First-principles data

TiPt₂ [Immm, orthorhombic] was studied in r²SCAN, where its ΔEf equals -0.9 eV/atom. Within the study of a defect (r2SCAN, against HSE06's band edges), interstitial Fe in Cu2HgSiTeS3 [Cm] is found to have a defect formation energy at mid-gap under the most favorable growth conditions of 1.59 eV and a midgap interstitial formation energy E_form relative to the elemental phase of 1.30 eV. Within r²SCAN, CuSbS [Pnma, orthorhombic] is found to have a density of 5.35 g/cc, an energy above the lowest-energy combination of other phases of 39 meV/atom and a cohesive energy of 3.32 eV/atom. Within the study of doping limits (r2SCAN, against HSE06's band edges), Pb5HfTi4O15 [Cm] is found to have an n-type doping limit below the conduction band minimum of 0.81 eV and a p-type Fermi-level pinning energy above the valence-band maximum of 0.43 eV. Within r²SCAN, a (110)-oriented Gd₂GeB₂O₈ surface [Pbcn, orthorhombic] is found to have a γ_surf of 1.1 J/m². Within r2SCAN+rVV10, brannerite-type MnV2O6 [C2/m] is found to have a net spin moment of 0.0 μB per atom. Within LDA, Sc₂PtSi [Amm2, orthorhombic] is found to have a ΔEf of -1.1 eV/atom. magnesium dimolybdate [P2₁/c, monoclinic] was studied in SCAN, where its net spin moment equals 0.0 μB per atom. V_Zn⁰ in CaPt₂Zn₄ [I4/mmm, tetragonal] was studied in r²SCAN, where its vacancy-induced change in total magnetic moment equals 0.00 μB. Within r²SCAN, the (021) surface of Ga15RuSi16O48 [Cm] is found to have a γ_surf of 1.2 J/m². Within r²SCAN, the (100) surface of Pb2TeO5 [C2/c] is found to have an ionization energy of 5.9 eV. CuHg₂InS₄ [I4̄, tetragonal] was studied in r²SCAN, where its modulus of rigidity (G) equals 20 GPa and its modulus of elasticity equals 55 GPa. Within r2SCAN+rVV10, Pt₂HgBi [P6̄m2, hexagonal] is found to have a bulk modulus B of 130 GPa. Within a calculation of effective masses (r2SCAN on HSE06's structure, without spin-orbit coupling), MgZn2Se3 [Cc] is found to have an energy of the lowest opposite-spin conduction state above the conduction band minimum of 0.00 eV, a splitting between the lowest and next conduction bands at the conduction band minimum of 1.26 eV, a smallest separation ΔE_min to the next band for near-edge hole states of 0.00 eV, a mh* along the lightest direction of 0.73 m0, a hole effective mass in the heaviest direction of 0.97 m0 and an energy separation between the VBM and the opposite-spin valence band edge of 0.00 eV. Within HSE, calcium scandate [Fd3̄m, cubic] is found to have a calculated Eg^dir of 5.82 eV. Within GGA-PBEsol, Sc₃ZrN₄ [Cmmm, orthorhombic] is found to have a modulus of rigidity (G) of 175 GPa and a modulus of elasticity of 417 GPa. YTa₃N₆ [Ia3̄, cubic] was studied in GGA-PBEsol, where its mean atomic volume equals 12 Å³/atom. Within r²SCAN, a (210)-oriented Ga₄SiS₄ surface [Pa3̄, cubic] is found to have a γ_surf of 0.8 J/m². K₂LiAlP₂ [Ibam, orthorhombic] was studied in HSE06+D3, where its calculated band gap equals 2.8 eV. Lu₂₄Cu₇VO₄₈ [P1, triclinic] was studied in r2SCAN+U (remark: the magnetic order is undecided), where its net spin moment equals 0.0 μB per atom. Within LDA, a (221)-oriented Ti₂MoIr surface [Fm3̄m, cubic] is found to have an electron work function of 4.2 eV. Within GGA-PBEsol, D019 Fe3Ga [P63/mmc] is found to have a mean atomic volume of 12 Å³/atom. Experimentally, Fe3Ga (Pm-3m) has a volume of 12.45 Å³/atom (diffraction). Within the study of adsorption in HSE06 (starting from r2SCAN's structures), a (010)-oriented Zr₂S surface [Pnnm, orthorhombic] is found to have an adsorption energy E_ads of H at the HSE06 level of -1.35 eV. triiron nitride [C222₁, orthorhombic] was studied in r²SCAN, where its density equals 7.21 g/cc, its energy above the lowest-energy combination of other phases equals 76 meV/atom, its cohesive energy equals 4.71 eV/atom and its total DOS at the Fermi energy equals 0.44 per eV per atom. Experiment gives Fe3N (P6322) a density of 7.36 g/cm³.